Calculated properties

* intermetallic TaMo₂Co₈Ni in Pmm2: MACE-MPA-0 (machine-learned potential) ΔHf -0.09 eV per atom
* titanium niobium nitride Ti₂Nb₃N₅ in P6̄m2: DFT-LDA computed bandgap 0.00 eV
* hexagonal cesium magnesium chloride, -1.2% equibiaxial strain in (0001): HSE06@PBE computed bandgap 6.52 eV [measured: unstrained CsMgCl3 (P63/mmc): band gap 8.5 eV]
* TiV in Pmmn: GGA-PBEsol atomic volume 14.7 Å^3/atom
* nitinol (TiNi) in R3̄m, at 9 GPa: MEAM (force field) H − H(CsCl-type) 446.3 meV atom⁻¹
* lutetium pyrosilicate (Lu₂Si₂O₇) in Fd3̄m: r²SCAN CBM effective mass 1.22 m_e
* erniggliite (Tl₂As₂SnS₆): GGA-PBE lattice parameter a 6.765 Å, c lattice constant 7.499 Å, density 4.859 g/cm^3, mean nearest-neighbour distance 2.480 Å [measured: a = 6.706 Å (single crystal, 293 K, single-crystal X-ray diffraction), density 5.24 g/cm³ (erniggliite, X-ray density)]
* GaSBr, sheet: PW91 ionization potential 6.48 eV
* wurtzite InN in P63mc, -1.5% uniaxial strain along [0001], other dimensions held: AM05 ΔE vs. the undeformed cell 2.574 meV atom⁻¹, stress along the uniaxial loading direction (positive for tension) -3.316 GPa
* intermetallic Fe₂SnPb in P6̄m2: GGA-PBEsol ΔHf 0.13 eV per atom
* niobium titanium vanadium selenide Nb₂TiVSe₈ in C2/m: GGA-PBEsol ⟨d⟩ from the Se site to its 3 NNs 2.530 Å
* scandium indium aluminum nitride Sc₂In₃Al₂N₇ in R3m: GGA-PBEsol (remark: doubtful) orientationally averaged effective hole mass (harmonic average) 0.585 m_e
* zinc-blende Sn₀.₅Ge₀.₅: r²SCAN density 5.521 g/cm^3, mean nearest-neighbour distance 2.654 Å, lattice parameter a 6.129 Å, min. NN distance for Sn 2.654 Å
* ZrSe2, sheet: HSE06@PBE computed bandgap 1.71 eV
* AgSnAs in P42/mmc: GGA-PBEsol electronic density of states near the Fermi level (within about 0.2 eV) 0.309 states/eV per atom, GH 8.17 GPa, aggregate Young's modulus Y (VRH) 23.27 GPa, elastic stiffness constant C11 126.1 GPa, elastic stiffness constant C12 34.30 GPa, elastic stiffness constant C13 35.89 GPa
* hcp Sn in P63/mmc: GGA-PBE (remark: doubtful) average electron speed at the Fermi level 12.62 10⁵ m/s